{"formula": "NiCoFe2", "sg": "P4/mmm", "case": "pressurized to 2.5 GPa", "xc": "DFT (PBEsol)", "net magnetization [μ_B/atom]": 1.93}
{"formula": "orthorhombic tridymite (silicon(IV) oxide)", "sg": "C2221", "xc": "Vashishta (force field)", "V/N [Å³/atom]": 14.4, "experiment": "volume = 15.08 Å³/atom (diffraction)"}
{"formula": "OsCrW2O12", "sg": "Imm2", "xc": "DFT (PBEsol)", "V/N [Å³/atom]": 13.2}
{"formula": "Mo2SSeTe2", "sg": "P3m1", "xc": "DFT-LDA", "formation enthalpy [eV per atom]": -0.53}
{"formula": "ScSbSTe2", "case": "2D slab", "xc": "DFT (PBE)", "mean nearest-neighbour distance [angstrom]": 2.824, "z_max − z_min of the atomic positions [angstrom]": 6.805, "a-axis lattice constant [angstrom]": 4.109, "mean Sc-site bond distance (CN = 3) [angstrom]": 2.557}
{"formula": "CaSrPCl", "sg": "Pmmm", "case": "keeping the SrCaPBr lattice", "xc": "HSE06 hybrid DFT", "computed smallest valence-to-conduction band gap at the same k-point [eV]": 0.865}
{"formula": "NbTiSr2O6", "sg": "I4/m", "case": "uniaxial strain ε = +2% along [100]", "xc": "r2SCAN meta-GGA", "unit cell dimension c [angstrom]": 7.939, "density [g/cm³]": 5.396, "mean nearest-neighbour distance [angstrom]": 2.133, "minimum first-shell distance around Sr [angstrom]": 2.718, "maximum first-shell Sr–neighbour separation r_max [angstrom]": 2.918, "avg. transverse strain εT [%]": -0.497}
{"formula": "BaPbSr2Hf4O12", "sg": "I4/mmm", "xc": "PBE0@PBE", "computed energy gap [eV]": 5.63}
{"formula": "PtPdGeSi", "sg": "Pm", "xc": "MACE-MPA-0 (machine-learned potential)", "modulus of rigidity (Hill average) [GPa]": 51.67, "Hill-averaged Young's modulus [GPa]": 138.5, "ν (Hill average)": 0.340, "polycrystalline P-wave velocity [km s⁻¹]": 4.488, "transverse sound velocity vt of the polycrystalline aggregate [km s⁻¹]": 2.209, "θD from elastic constants [K]": 294.5}
{"formula": "ordered Ba0.5Sr0.5Al4", "sg": "Cmmm", "xc": "DFT (PBEsol)", "V/N [Å³/atom]": 22.3}
{"formula": "Ga3AlO6", "sg": "Cm", "case": "+2% uniaxial strain along [010]", "xc": "PET-OMat-S+D3(BJ) (machine-learned potential)", "strain energy [meV atom⁻¹]": 3.517, "tension-positive uniaxial stress [GPa]": 5.337}
{"formula": "Ta6Cr3Co3C2", "sg": "Imm2", "xc": "DFT (PBE)", "net magnetization [μ_B/atom]": 0.00}
{"formula": "ordered Zr0.25Ti0.75Si", "sg": "Pm", "xc": "PET-OMAD-S (machine-learned potential)", "modulus of rigidity (Hill average) [GPa]": 94.29, "Hill-averaged Young's modulus [GPa]": 231.8, "ν (Hill average)": 0.229, "polycrystalline P-wave velocity [km s⁻¹]": 7.537, "transverse sound velocity vt of the polycrystalline aggregate [km s⁻¹]": 4.467, "θD from elastic constants [K]": 594.0}
{"formula": "LaYAl2O6", "sg": "R32", "case": "+3.6% uniaxial strain along [11-20]", "xc": "PET-MAD-S 1.6+D3(BJ) (machine-learned potential)", "tension-positive uniaxial stress [GPa]": 10.57}
{"formula": "antiperovskite GaMn3C", "xc": "r2SCAN meta-GGA", "remark": "doubtful", "incompressibility [GPa]": 127}
{"formula": "WSeTe", "case": "2D slab, uniaxial strain of +1% in the sheet plane, transverse to the shortest primitive vector", "xc": "DFT (PBEsol)", "electron affinity χ [eV]": 3.47}
{"formula": "ordered In0.25Ga0.75N", "sg": "Amm2", "xc": "DFT-LDA", "computed smallest valence-to-conduction band gap at the same k-point [eV]": 0.709, "experiment": "In0.25Ga0.75N (alloy, wurtzite, P63mc): band gap = 2.71 eV (film, spectroscopic ellipsometry)"}
{"formula": "cubic caesium manganese fluoride", "xc": "DFT (PBEsol)", "V/N [Å³/atom]": 15.7}
{"formula": "MoSeTe", "sg": "R3m", "case": "+4.5% shear, axes [1-100] and [0001]", "xc": "GW (G0W0 from PBEsol)", "computed smallest valence-to-conduction band gap at the same k-point [eV]": 1.714}
{"formula": "CdSnO3 (cadmium metastannate)", "sg": "C2/m", "xc": "DFT (PBE)", "a-axis lattice constant [angstrom]": 13.97, "b [angstrom]": 3.336, "unit cell dimension c [angstrom]": 6.498, "density [g/cm³]": 6.351, "mean nearest-neighbour distance [angstrom]": 2.070, "β (conventional cell) [°]": 105.4, "experiment": "CdSnO3 (perovskite type, Pnma): density = 7.615 g/cm³ (X-ray cell volume)"}
{"formula": "Pb2Hg2SeTe3", "sg": "Pm", "xc": "WC", "remark": "doubtful: it includes the strain energy of another functional's geometry", "formation enthalpy [eV per atom]": -0.23}
{"formula": "Ti2NbSe6", "sg": "C2/m", "xc": "DFT-LDA", "remark": "doubtful: it includes the strain energy of another functional's geometry", "formation enthalpy [eV per atom]": -1.06}
{"formula": "ZnNiV", "sg": "Imm2", "xc": "PET-OMat-S (machine-learned potential)", "V/N [Å³/atom]": 12.5}
{"formula": "ordered Ge0.5Si0.5O2", "sg": "Cm", "case": "Cm chemical order, 50% hetero-pairs", "xc": "MACE-MPA-0 (machine-learned potential)", "energy relative to the Cm ordering with 75% unlike pairs [meV atom⁻¹]": -0.447}
{"formula": "moschelite (dimercury diiodide)", "case": "+1.5% [100] uniaxial strain, lateral dimensions fixed", "xc": "DFT-LDA", "computed smallest valence-to-conduction band gap at the same k-point [eV]": 1.633}
{"formula": "GaAlAs2", "sg": "P-4m2", "xc": "GFN1-xTB (tight binding)", "V/N [Å³/atom]": 22.8}
{"formula": "Hf2PbBaO6", "sg": "Pmm2", "xc": "DFT (PBE)", "computed energy gap [eV]": 3.58}
{"formula": "Fe3Al", "sg": "Fm-3m", "case": "at 10 GPa", "xc": "r2SCAN meta-GGA", "remark": "doubtful", "minimum optical phonon frequency ω_min at the Γ point (imaginary modes negative) [1/cm]": 206.1}
{"formula": "Ni3CoZr4Si4", "sg": "Pm", "xc": "MS2", "V/N [Å³/atom]": 14.6}
{"formula": "TaTe2 (tantalum(IV) telluride)", "sg": "P63/mmc", "xc": "vdW-DF-C09", "computed energy gap [eV]": 0.00, "experiment": "TaTe2 (C2/m): band gap = 0 eV (metallic, no gap)"}
{"formula": "Nb2TiHf3N6", "sg": "C2/m", "case": "uniaxial strain ε = -3% along [001]", "xc": "PET-OMat-S (machine-learned potential)", "V/N [Å³/atom]": 11.0}
{"formula": "ordered Cs0.5Na0.5Cl", "sg": "R-3m", "case": "ε_biax = +1.5% in the (0001) plane", "xc": "DFT (PBE)", "V/N [Å³/atom]": 33.0}